When ThSe3 (space group P21/m) is calculated with r2SCAN+rVV10, the static dielectric constant κ is 10.1.
We ran r2SCAN+D4 on LiAl(CN₂)₂ (space group I-42d, tetragonal) and found that its static dielectric constant κ is 5.3.
We ran r²SCAN on Na₂BaOsH₆ (space group F-43m, cubic) and found that its static dielectric constant κ is 11.5.
We ran r²SCAN on TlGeCl₃ (space group R3c, rhombohedral) and found that its static dielectric constant κ is 12.1.
We ran r²SCAN on brannerite-type magnesium metavanadate (space group C2/m, monoclinic) and found that its static dielectric constant κ is 14.2.
We ran r²SCAN on Li₃AlF₆ (trilithium hexafluoroaluminate) (space group C2, monoclinic) and found that its static dielectric constant κ is 8.8.
When Cs₃Sc₃Hf₂S₁₀ (space group Cm, monoclinic) is calculated with r2SCAN+rVV10, the static dielectric constant κ is 14.1.
When brannerite-type zinc metavanadate (space group C2/m, monoclinic) is calculated with r²SCAN, the static dielectric constant κ is 18.9. Experiment gives it a static permittivity of 14.6 (polycrystal, microwave dielectric measurement).
We ran r²SCAN on ScTiTaO₆ (space group P2₁/c, monoclinic) and found that its static dielectric constant κ is 29.5.
When Bi₃SbTe₂Se₄ (space group R3m, rhombohedral) is calculated with r2SCAN+rVV10, the static dielectric constant κ is 105.3.
We ran r²SCAN on MgCO3 (space group R32) and found that its static dielectric constant κ is 7.1. Experimentally, MgCO3 (R-3c) has a static permittivity of 8.1 (291 K, at 0.2 MHz).
When CsLuMo₂O₈ (space group P-3m1, trigonal) is calculated with r²SCAN, the static dielectric constant κ is 6.6.
When TlPbSCl (space group Cmc2₁, orthorhombic) is calculated with r²SCAN, the static dielectric constant κ is 40.3.
When AsPS₃ (space group P1, triclinic) is calculated with r2SCAN+D4, the static dielectric constant κ is 7.9.
When LaB3N4 (space group P-6m2) is calculated with r²SCAN, the static dielectric constant κ is 10.7.
When Li₁₀Sc₃TeBr₁₇ (space group P2/m, monoclinic) is calculated with r²SCAN, the static dielectric constant κ is 16.4.
When Sc₂CF₂ (space group P-3m1, trigonal) is calculated with r²SCAN, the static dielectric constant κ is 23.4.
When Li₂CaMgCl₆ (space group C2/c, monoclinic) is calculated with r²SCAN, the static dielectric constant κ is 6.5.
When Rb₂Th₂O₅ (space group C2/m, monoclinic) is calculated with PBE, the static dielectric constant κ is 15.8.
When BeBrCl (space group Pmm2) is calculated with r2SCAN+rVV10, the static dielectric constant κ is 4.9.
When Bi₂O₂S (bismuth oxysulphide) (space group Pnnm, orthorhombic) is calculated with r2SCAN+D4, the static dielectric constant κ is 233.3.
When B₃As₂PO₁₂ (space group C2, monoclinic) is calculated with r²SCAN, the static dielectric constant κ is 6.3.
We ran r²SCAN on TiGeO4 (space group Cmmm) and found that its static dielectric constant κ is 55.9.
When NaScZr₂N₄ (space group R-3m, rhombohedral) is calculated with r²SCAN, the static dielectric constant κ is 33.8.
When RaLaAgCl₆ (space group P-6, hexagonal) is calculated with r2SCAN+rVV10, the static dielectric constant κ is 11.3.
When Cs₂LiGaF₆ (space group R3m, rhombohedral) is calculated with r²SCAN, the static dielectric constant κ is 7.9.
We ran r2SCAN+D4 on LaO(IO₃) (space group Pca2₁, orthorhombic) and found that its static dielectric constant κ is 13.5.
When Li2BrO2(ClO2) (space group Cm) is calculated with r2SCAN+rVV10, the static dielectric constant κ is 4.7.
We ran r2SCAN+rVV10 on Mg₄As₂Se (space group R-3m, rhombohedral) and found that its static dielectric constant κ is 23.1.
When MgBe₂AlN₃ (space group P6₃mc, hexagonal) is calculated with r²SCAN, the static dielectric constant κ is 11.0.
We ran r²SCAN on ordered Zr₀.₅Ti₀.₅O₂ (space group Pnc2, orthorhombic) and found that its static dielectric constant κ is 37.9. Experimentally, Zr0.5Ti0.5O2 (Pbcn) has a static permittivity of 42 (microwave range).
We ran r²SCAN on CuPtPS₂ (space group Cmc2₁, orthorhombic) and found that its static dielectric constant κ is 19.5.